Simulation summary

## high quartz (SiO2)
r2SCAN results
remark: doubtful
orientationally averaged effective hole mass (harmonic average): 2.960 m_e

## monoclinic MgGe3O4 (P21/m)
WC results
orientationally averaged effective hole mass (harmonic average): 1.033 m_e

## orthorhombic GeS (Pnma), two-dimensional structure, 2-layer slab
LDA results
remark: doubtful
orientationally averaged effective hole mass (harmonic average): 1.379 m_e

## monoclinic Al2In2S5O (C2)
WC results
orientationally averaged effective hole mass (harmonic average): 0.477 m_e

## monoclinic ordered Sc0.5Al0.25In0.25N (P2/m)
PBEsol results
orientationally averaged effective hole mass (harmonic average): 0.416 m_e
enthalpy of mixing ΔH_mix from the R-3m end members Sc3InN4 and Al3InN4: 55.17 meV per atom

## Al6P3As2Sb (C2)
LAK results
orientationally averaged effective hole mass (harmonic average): 0.326 m_e

## tetragonal CdTeMoO6 (P-421m)
LDA results
orientationally averaged effective hole mass (harmonic average): 1.599 m_e

## cubic antiperovskite Ca3NP
LDA results
orientationally averaged effective hole mass (harmonic average): 0.219 m_e

## YBiSbO4Br (I4/mmm)
PBEsol results
orientationally averaged effective hole mass (harmonic average): 0.973 m_e
highest Γ-point phonon frequency of the simulation cell: 562.5 cm⁻¹
enthalpy of mixing ΔH_mix from the P4/mmm end members YBi2O4Br and YSb2O4Br: -15.27 meV per atom

## rock-salt SrSe (Fm-3m)
r²SCAN+D3(BJ) results
orientationally averaged effective hole mass (harmonic average): 0.457 m_e

## hexagonal WS2 (P63/mmc)
LDA results
orientationally averaged effective hole mass (harmonic average): 0.630 m_e
experiment: WS2 (single layer, P63/mmc): hole mass 0.39 m_e (monolayer, film, 300 K, parabolic fit of ARPES bands)

## rhombohedral ordered Cs0.5Rb0.5O3Cl (R3m)
LDA results
orientationally averaged effective hole mass (harmonic average): 4.139 m_e